DFT results

According to r²SCAN, Pt6GaSn [No. 225] (under 9 GPa pressure) has a V/N of 15 Å³/atom.
As measured, BaCrF6 (R-3m) has a volume of 13.83 Å³/atom (diffraction). At the GGA-PBEsol level, BaCrF6 [No. 166] (in the ferromagnetic phase) shows a V/N of 14 Å³/atom.
At the LAK level, Ti2CrN3 [No. 139] (-2.25% (001) biaxial strain) shows a V/N of 9 Å³/atom.
According to GGA-PBEsol, CuGaSi2O6 [No. 146] (-1% (0001) biaxial strain) has a V/N of 9 Å³/atom.